L10 titanium monoaluminide
functional: r2SCAN meta-GGA
electrical resistivity at 300 K: 17 micro-ohm cm
measured: TiAl (phase not stated): resistivity 48.5 μΩ cm (fused sample)

B2 ruthenium monoaluminide
functional: r2SCAN meta-GGA
electrical resistivity at 300 K: 7 micro-ohm cm
measured: resistivity 14.3 μΩ cm (polycrystal, 300 K, van der Pauw)

MoHfN<sub>2</sub> (space group P-6m2)
functional: GGA-PBEsol
remark: doubtful
electrical resistivity at 300 K: 136 micro-ohm cm

L12 Pt<sub>3</sub>Y (space group Pm-3m)
functional: GGA-PBEsol
electrical resistivity at 300 K: 14 micro-ohm cm